DFT results

Within r2SCAN+D4, trigonal Rb3ClI2 (P-3m1) is found to have a computed band gap of 4.41 eV.
Within PBEsol, rhombohedral CSi3Ge4 (R3m) is found to have a computed band gap of 0.00 eV.
Within LAK, Ir4NiSi2 (R-3m) (+4.5% biaxial strain in the (0001) plane) is found to have a computed band gap of 0.00 eV.
Within Hartree-Fock, Zn3V2O8 (P-1) is found to have a computed band gap of 13.79 eV. In the lab, Zn3V2O8 (Cmce) shows a band gap of 2.96 eV (powder, UV-vis absorption edge with integrating sphere).